Calculated properties

PBE+U run on Cr3 O7 Pb1 Tb1 (Cmm2, orthorhombic) finished: volume per atom = 14 Å^3/atom
MACE-MPA-0 (machine-learned potential) run on Al1 In1 O6 Sc2 (R3, rhombohedral) finished: arithmetic mean of the Voigt and Reuss shear moduli = 82.39 GPa, E_VRH = 213.5 GPa, stiffness matrix element C11 = 304.7 GPa, stiffness matrix element C12 = 142.7 GPa, stiffness matrix element C13 = 103.3 GPa, stiffness matrix element C33 = 269.9 GPa
DFT-PBEsol run on W2TeMoO12 (Pmmm), at 4.5 GPa finished: longest Te–neighbour distance in the first coordination sphere = 1.893 angstrom, relative volume variation = -1.876 %
DFT-PBEsol run on Hf1 N2 V1 (Imm2, orthorhombic), lattice fixed to that of NbVN2 finished: electronic DOS in a window of about ±0.2 eV centered on the Fermi energy = 0.614 states/eV per atom, mean Fermi speed = 2.192 10⁵ m/s, spin polarization ratio near the Fermi energy = -7.19 %, largest atomic spin magnetic moment = 0.249 μ_B
DFT-PBE run on Cs2MoCdF6 (Fm-3m) finished: theoretical density = 3.906 g/cm³, average distance from each atom to its closest neighbor = 2.401 angstrom, unit-cell parameter a = 10.00 angstrom, mean distance between the cadmium site and the 6 closest atoms = 3.024 angstrom
EAM (force field) run on Ni1 Ta2 (Fm-3m, cubic), +0.8% strain applied along the [001] axis finished: strain energy = -0.030 meV per atom, uniaxial stress σ (positive in tension) = -0.089 GPa
DFT-PBEsol run on O5 S1 Sr2 (C2/m, monoclinic) (remark: without LO-TO splitting) finished: top zone-centre optical mode = 1114 cm⁻¹
Stillinger-Weber (force field) run on Ga1 N1, under an applied pressure of 12 GPa finished: volume per atom = 11 Å^3/atom; vs measured: Ga1 N1 (P63mc) at ambient pressure: volume = 11.52 Å³/atom (diffraction)
SevenNet-0 (machine-learned potential) run on InGaNSb (Pmm2) (remark: doubtful: it relaxed to a cell whose proportions differ from the given one's by over 8%) finished: volume per atom = 23 Å^3/atom
PET-OMAD-S+D3(BJ) (machine-learned potential) run on Sn3ZrS4Se4 (P-3m1) finished: lowest q = 0 optical phonon frequency ν_opt (minus sign if imaginary) = 23.45 cm⁻¹
DFT-PBEsol run on Ga3 In1 Sb4 (Pmm2, orthorhombic) finished: formation energy = -0.1 eV per atom
PET-OMat-S (machine-learned potential) run on SnSi5 (I-4m2), on the lattice of GeSi5 finished: stiffness matrix element C44 = 56.14 GPa
PET-OMat-S (machine-learned potential) run on delafossite CoPdO2 (R-3m) finished: volume per atom = 10 Å^3/atom
MACE-MPA-0 (machine-learned potential) run on K2SbNbO6 (Fm-3m) (remark: without LO-TO splitting) finished: top zone-centre optical mode = 800 cm⁻¹
DFT-PBE run on Ba2InSbO6 (P4/mmm) (remark: doubtful: it includes the strain energy of another functional's geometry) finished: formation energy = -2.1 eV per atom
PBE+D3(BJ) run on wurtzite ZnTe (P63mc) finished: calculated min. direct gap = 1.334 eV; vs measured: ZnTe (P63mc): band gap = 2.3 eV (nanostructure, micro-photoluminescence of single nanowires at room temperature)